Q: What does LAK give for CaCdO2 (space group No. 123) (remark: doubtful)?
A: The volume per atom is 13.9 Å³/atom.

Task: estimate the optB86b-vdW result for perovskite-type Mn4C ((111) biaxial strain, ε = -1%) (remark: doubtful).
Answer: D(E) averaged from about 0.2 eV below to about 0.2 eV above EF 0.811 states/eV per atom, spin polarisation in the vicinity of the Fermi level 46.41 %, maximum local spin moment 3.104 μ_B, energy relative to the unstrained structure 2.873 meV atom⁻¹ and average in-plane stress (tensile positive) -4.317 GPa

In the lab, Sb2Se3 (Pnma) shows a density of 5.81 g/cm³ (300 K) and a = 11.788, b = 3.979, c = 11.635 Å (300 K, powder XRD, on the paper's own axes).
Q: What does PBE+D3(BJ) give for diantimony triselenide (space group No. 62)?
A: The ρ_calc is 6.056 g/cm³, the average nearest-neighbor distance is 2.692 Å, the cell length a is 11.68 Å, the lattice parameter b is 3.989 Å, the length of lattice vector c is 11.31 Å and the average Se-site bond length (first coordination sphere) is 2.882 Å.

Task: estimate the r²SCAN+rVV10 result for Ce2HfO6 (space group No. 164) (remark: doubtful: it includes the strain energy of another functional's geometry).
Answer: heat of formation -3.82 eV/atom

Q: What does MACE-MPA-0 (machine-learned potential) give for MoAg (space group No. 187)?
A: The compression modulus is 152 GPa.

Q: What does PBE0@PBE give for AlGaSb2 (space group P-4m2)?
A: The calculated min. direct gap is 1.792 eV.

Q: What does r2SCAN give for AgIn (space group No. 6) ((001) biaxial strain, ε = -1.6%)?
A: The first-shell In bond distance (max.) is 4.069 Å and the ε⊥ (normal to the (001) plane) is 2.205 %.

Task: estimate the PBE+D3 result for Cd4SnGeSi2N8 (space group No. 1).
Answer: calculated min. direct gap 1.256 eV